[r²SCAN] RbAuF6 (space group R-3, #148), biaxial ε_∥ = -0.5%, (0001) plane: strain energy per atom = 0.421 meV per atom, mean biaxial stress (tension positive) = -0.289 GPa
[PBE0] Pb2CdSnSe4 (space group P3m1, #156), lattice parameters set to Pb2CdZnSe4 values: calculated direct gap E_g,dir = 2.104 eV
[LDA] Cs2Hg2Br2I3Cl (space group Pm, #6), +1.6% uniaxial deformation along [001] (remark: doubtful: the cell may not be fully relaxed): electron effective mass = 0.39 mₑ
[SOGGA] Ti3Pd5 (space group P4/mmm, #123), +2.4% uniaxial deformation along [100]: calculated E_gap = 0.00 eV
[HSE06] Li2HgSiS2Se2 (space group Fmm2) (remark: doubtful): orientationally averaged effective hole mass (harmonic average) = 0.963 mₑ
[EAM (force field)] A15 Mo3Al (space group Pm-3n), +2% uniaxial strain along [111]: strain energy per atom = 4.648 meV per atom, uniaxial stress (+ tensile, − compressive) = 4.570 GPa
[WC] Ga4PAs3 (space group Amm2): ΔH_f = -0.32 eV/atom
[PBEsol] Pt4In (space group Imma, #74): softest optical mode frequency at q = 0 (negative if unstable) = 26.11 1/cm
[LDA] Ag2CdSiSe4 (space group Pmn21, #31) (remark: doubtful: the gap is so narrow that the bands may be inverted): orientationally averaged effective hole mass (harmonic average) = 0.678 mₑ
[mBJ] ZnGa3AsTe4 (space group P1, #1): electron effective mass = 0.18 mₑ
[r²SCAN] Mg2Hg2Zn3S7 (space group Cm, #8): electron effective mass = 0.20 mₑ
[WC] MgCd3S3Se (space group Fmm2, #42): calculated E_gap = 0.00 eV
[LDA] MgAg2SiSe4 (space group I-42m, #121): ΔH_f = -0.46 eV/atom
[PBEsol] Ni4SnSiO8 (space group F-43m), spins up-up-down-down: max. atomic spin moment m_s = 1.524 μ_B, relative energy E_rel (ferromagnetic start = 0) = 12.40 meV per Ni atom
[PBEsol] RuPt (space group P4/mmm, #123): DOS near E_F (about ±0.2 eV) = 1.333 states/eV per atom, mean Fermi speed = 4.859 10⁵ m/s
[r2SCAN50] In3Al2PSb4 (space group C2, #5), biaxial ε_∥ = -1.5%, (001) plane: calculated direct gap E_g,dir = 3.259 eV
[LDA] Ba2CoCuN (space group P4/mmm, #123): ΔH_f = -0.40 eV/atom
[r²SCAN] Ba2Pt2Pd2P3 (space group I-4m2): cell volume per atom = 20.3 A^3/atom
[PBEsol] Cs2PbF2I4 (space group I4/mmm, #139): cell volume per atom = 39.6 A^3/atom
[SCAN+rVV10] Sn3Ge12C (space group P3m1): cell volume per atom = 23.4 A^3/atom
[HSE06] rhombohedral BiFeO3, biaxial ε_∥ = -2%, (11-20) plane: a-axis length = 5.514 angstrom, unit-cell edge length c = 13.70 angstrom, D_calc = 8.498 g/cm³, nearest-neighbor distance averaged over all atoms = 2.001 angstrom, shortest bond length from Bi to its first coordination sphere = 2.238 angstrom, maximum first-shell bond length around bismuth = 2.540 angstrom; vs measured: unstrained BiFeO3 (R3c): density = 8.4 g/cm³; unstrained BiFeO3 (R3c): a = 5.572, c = 13.853 Å (295 K, X-ray powder diffraction)
[rev-vdW-DF2] Mo2O2ICl7 (space group P1, #1): electron effective mass = 1.26 mₑ
[LDA] Li5PTe (space group P4/mmm, #123), lattice parameters set to Li5PSe values: stiffness matrix element C13 = 44.37 GPa, stiffness matrix element C33 = 93.95 GPa, stiffness matrix element C44 = 60.99 GPa, ν_H = 0.228, v_L (polycrystal) = 5.922 km s⁻¹, shear sound speed (polycrystalline) = 3.514 km s⁻¹
[r²SCAN] MgPt2Ni (space group P4/mmm, #123), FM state: magnetic moment = 0.30 μB per atom